First-principles data

Crystal; Symmetry; Case; Method; Result; observed
LiMg2Tl; Fm-3m; -; DFT (PBE); "density of states N(E) averaged over approximately EF ± 0.2 eV 0.314 states/eV per atom; Fermi-surface average of vF 7.583 10⁵ m/s; polarization-averaged intraband plasma energy 4.861 eV; ρ × λ (directional average) 17.86 10⁻¹⁶ Ω m²"; -
MnFeCo; I4mm; -; DFT (PBEsol); "density of states N(E) averaged over approximately EF ± 0.2 eV 1.130 states/eV per atom; Fermi-surface average of vF 2.702 10⁵ m/s; highest spin moment of any atom 2.385 Bohr magnetons"; -
Ge₂Se₃S; -; 2D sheet; PW91; density of states N(E) averaged over approximately EF ± 0.2 eV 0.220 states/eV per atom; -
cubic perovskite CaNbO₃; Pm3̄m; -; PW91; density of states N(E) averaged over approximately EF ± 0.2 eV 0.248 states/eV per atom; -
In₄C₂Ge; R3m; -; DFT-LDA; density of states N(E) averaged over approximately EF ± 0.2 eV 0.320 states/eV per atom; -
W₃Ge₂Si₄; Cm; under biaxial strain of +2.25% in the (001) plane, other dimensions fixed; DFT (r2SCAN); "density of states N(E) averaged over approximately EF ± 0.2 eV 0.120 states/eV per atom; ⟨σ∥⟩ (tension positive) 11.15 GPa"; -
RuCu₃; P4/mmm; +4.5% shear deformation between [110] and [001]; LAK; "density of states N(E) averaged over approximately EF ± 0.2 eV 0.754 states/eV per atom; Fermi-surface average of vF 4.393 10⁵ m/s"; -
Mn₃Pt₃SbP₂; P6̄; -; DFT (PBEsol); "density of states N(E) averaged over approximately EF ± 0.2 eV 0.497 states/eV per atom; electron spin polarization in an energy window around EF 3.13 %; highest spin moment of any atom 3.589 Bohr magnetons"; -
CsCl-type AgZn; -; +0.5% [111] uniaxial strain; WC; "density of states N(E) averaged over approximately EF ± 0.2 eV 0.251 states/eV per atom; Fermi-surface average of vF 14.00 10⁵ m/s"; -
beta-SrSi₂; I4₁/amd; under biaxial strain of -0.75% in the (001) plane; LDA (VWN); density of states N(E) averaged over approximately EF ± 0.2 eV 0.274 states/eV per atom; -
Hg2STe; P4/mmm; at 3 GPa; AM05; "density of states N(E) averaged over approximately EF ± 0.2 eV 0.404 states/eV per atom; Fermi-surface average of vF 6.908 10⁵ m/s; relative enthalpy ΔH vs. the P4/nmm polymorph 33.62 meV/atom"; -
RuTi2; Fm-3m; on the lattice of CoTi2; DFT (PBE); density of states N(E) averaged over approximately EF ± 0.2 eV 1.445 states/eV per atom; -
CoNi₂Cu₂; R3m; under biaxial strain of -1.5% in the (0001) plane; DFT (r2SCAN); "density of states N(E) averaged over approximately EF ± 0.2 eV 0.773 states/eV per atom; electron spin polarization in an energy window around EF -58.69 %; highest spin moment of any atom 1.978 Bohr magnetons; energy difference ΔE with respect to the unstrained lattice 7.002 meV/atom; ⟨σ∥⟩ (tension positive) -7.078 GPa"; -
tetrataenite (NiFe); -; -0.75% [001] uniaxial strain; DFT (PBE); "density of states N(E) averaged over approximately EF ± 0.2 eV 0.634 states/eV per atom; Fermi-surface average of vF 4.580 10⁵ m/s; electron spin polarization in an energy window around EF -48.64 %; highest spin moment of any atom 2.689 Bohr magnetons; energy difference ΔE with respect to the unstrained lattice 0.503 meV/atom; uniaxial stress σ (positive in tension) -1.570 GPa"; unstrained Fe0.5Ni0.5 (alloy, Fm-3m): ordered moment = 2.6 μB (for Fe, neutron diffraction and magnetometry)
RuNiBi₂; P3̄m1; -; vdW-DF-C09; "density of states N(E) averaged over approximately EF ± 0.2 eV 0.701 states/eV per atom; Fermi-surface average of vF 4.899 10⁵ m/s; G_Hill 42.77 GPa; isotropic Young's modulus in the Voigt–Reuss–Hill (VRH) scheme 114.1 GPa; elastic stiffness c11 149.2 GPa; elastic stiffness c12 90.73 GPa"; -
Nb₂CoCuSn₂; P3m1; +4.5% [11̄00] uniaxial strain; DFT (PBE); "density of states N(E) averaged over approximately EF ± 0.2 eV 0.877 states/eV per atom; energy difference ΔE with respect to the unstrained lattice 11.82 meV/atom; uniaxial stress σ (positive in tension) 1.708 GPa"; -
tetragonal MoGe₂; -; under biaxial strain of +1% in the (001) plane; DFT (r2SCAN); "density of states N(E) averaged over approximately EF ± 0.2 eV 0.141 states/eV per atom; energy difference ΔE with respect to the unstrained lattice 3.536 meV/atom; ⟨σ∥⟩ (tension positive) 3.868 GPa"; -
MnPtSb; F4̄3m; -; DFT (PBE); "density of states N(E) averaged over approximately EF ± 0.2 eV 0.258 states/eV per atom; Fermi-surface average of vF 7.927 10⁵ m/s; electron spin polarization in an energy window around EF 85.67 %; highest spin moment of any atom 3.725 Bohr magnetons"; ordered moment = 4.02 μB (for Mn, XMCD sum rules)
FeCo₂MnNi₄; P4̄m2; -; DFT (PBEsol); "density of states N(E) averaged over approximately EF ± 0.2 eV 1.035 states/eV per atom; electron spin polarization in an energy window around EF -6.52 %; highest spin moment of any atom 2.748 Bohr magnetons"; -
AgCu2Au; P3m1; -2.4% biaxial strain in the (10-10) plane; revPBE; "density of states N(E) averaged over approximately EF ± 0.2 eV 0.302 states/eV per atom; Fermi-surface average of vF 11.06 10⁵ m/s; ⟨σ∥⟩ (tension positive) -3.590 GPa"; -
Hf₂TiVN₄; P4mm; pressurized to 2 GPa; DFT (PBEsol); density of states N(E) averaged over approximately EF ± 0.2 eV 0.489 states/eV per atom; -
SnTiTe4; P-3m1; -; LDA (VWN); density of states N(E) averaged over approximately EF ± 0.2 eV 0.559 states/eV per atom; -
TiNbCo₄Al₂; Pmm2; -1% [001] uniaxial strain; DFT (PBEsol); "density of states N(E) averaged over approximately EF ± 0.2 eV 0.917 states/eV per atom; energy difference ΔE with respect to the unstrained lattice 0.450 meV/atom; uniaxial stress σ (positive in tension) -1.208 GPa"; -
CrMoN₂; Pmm2; under biaxial strain of +1% in the (001) plane; DFT (PBE); "density of states N(E) averaged over approximately EF ± 0.2 eV 0.670 states/eV per atom; Fermi-surface average of vF 3.370 10⁵ m/s; energy difference ΔE with respect to the unstrained lattice 4.252 meV/atom; ⟨σ∥⟩ (tension positive) 7.491 GPa"; -
Fe₂CoNi; Fm3̄m; pressurized to 6 GPa; rVV10; "density of states N(E) averaged over approximately EF ± 0.2 eV 1.493 states/eV per atom; Fermi-surface average of vF 1.916 10⁵ m/s; electron spin polarization in an energy window around EF -80.24 %; highest spin moment of any atom 2.606 Bohr magnetons"; -
Ru₉Rh; P6̄m2; under biaxial strain of -2% in the (0001) plane; DFT (r2SCAN); "density of states N(E) averaged over approximately EF ± 0.2 eV 0.787 states/eV per atom; energy difference ΔE with respect to the unstrained lattice 25.13 meV/atom; ⟨σ∥⟩ (tension positive) -15.66 GPa"; -
HfTa₄C₅; C2/m; +1.5% shear deformation between [010] and [001]; optB88-vdW; density of states N(E) averaged over approximately EF ± 0.2 eV 0.276 states/eV per atom; -
Ge₄PbC₃; P3m1; -; GFN1-xTB (tight binding); "density of states N(E) averaged over approximately EF ± 0.2 eV 0.145 states/eV per atom; G_Hill 42.35 GPa; isotropic Young's modulus in the Voigt–Reuss–Hill (VRH) scheme 111.6 GPa; elastic stiffness c11 152.2 GPa; elastic stiffness c12 78.70 GPa; elastic stiffness c13 52.91 GPa"; -
WSiC₂; P6₃mc; -; DFT (PBEsol); density of states N(E) averaged over approximately EF ± 0.2 eV 0.458 states/eV per atom; -
Ga₄Sb₃As; P4̄3m; -1% [001] uniaxial strain; PBE+D3(BJ); density of states N(E) averaged over approximately EF ± 0.2 eV 0.020 states/eV per atom; -
Ni₂AuSn; Cmcm; under biaxial strain of +2.4% in the (001) plane, other dimensions fixed; DFT (PBEsol); "density of states N(E) averaged over approximately EF ± 0.2 eV 0.575 states/eV per atom; ⟨σ∥⟩ (tension positive) 7.498 GPa"; -
Ti4VCN4; R3m; -1% uniaxial strain along [0001]; DFT (PBE); "density of states N(E) averaged over approximately EF ± 0.2 eV 0.459 states/eV per atom; energy difference ΔE with respect to the unstrained lattice 1.344 meV/atom; uniaxial stress σ (positive in tension) -4.239 GPa"; -